Calculated properties

DFT (PBEsol) gives orthorhombic Ga3PAs2 in No. 20 a theoretical minimum direct band gap of 0.867 eV.
r2SCAN meta-GGA predicts that a neutral Al vacancy in CaPt2AlGe in P4/nmm (30-atom cell) has a density of states within about 0.4 eV of the Fermi energy of 0.493 states/eV per atom.
r2SCAN meta-GGA gives a neutral Pb-on-Se antisite (site 2 of 4) in Pb6SnSe7 in C2/m (42-atom cell, from the pure elements) a defect formation energy of 3.06 eV.
DFT-LDA predicts that Bi2SSeI2 in Pm has an effective mass of electrons of 0.25 m_e.
DFT (PBEsol) gives the (010) surface of Zr2TiN in Immm (8.1 Å film) an electron work function of 3.37 eV.
HSE06 hybrid DFT gives the (11-20) hexagonal ordered CaZnSi0.5Ge0.5 surface in No. 187 (4.2 Å thick) (remark: doubtful: it includes the strain energy of another functional's geometry) an E_surf of 1.02 J/m2.
r2SCAN meta-GGA gives Si substituting for As (6-fold site) in a sheet of As2Se3 (25% Si) a lattice constant a of 3.733 Å, a lattice parameter b of 9.385 Å, a thickness between the outermost atoms of 5.702 Å, an avg. dopant–NN distance (6 neighbors) of 2.532 Å and a relative variation of the area per atom of -3.361 %.
RS-DDH gives karrooite (MgTi2O5) in No. 63 a theoretical largest gap near EF of 4.933 eV and a theoretical energy gap between occupied and unoccupied states of 4.933 eV. When MgTi2O5 (Cmcm) is measured, the band gap is 3.4 eV (pseudobrookite).
DFT-LDA predicts that Li2ZnSiSeSTe2 in P1 (remark: doubtful: it includes the strain energy of another functional's geometry) has an energy of mixing ΔE_mix (reference states: Li2ZnSiSe2Te2 and Li2ZnSiS2Te2, both in space group C2) of 1.466 meV atom⁻¹.
r2SCAN+rVV10 predicts that hafnium incorporated on the indium sublattice (HfIn) in beta-InSe (substituted fraction x = 1/16) has a theoretical largest gap near EF of 0.664 eV and a theoretical energy gap between occupied and unoccupied states of 0.000 eV. Experiment gives undoped InSe (P63/mmc) a band gap of 1.34 eV (12 K, photoluminescence).
DFT-LDA gives tetragonal W4CoCuAl10 in No. 123 (remark: doubtful: it includes the strain energy of another functional's geometry) an E_form of -0.12 eV/atom.
v2-sregTM predicts that monoclinic Be4SbAsN6 in No. 8 has an effective mass of electrons of 0.40 m_e.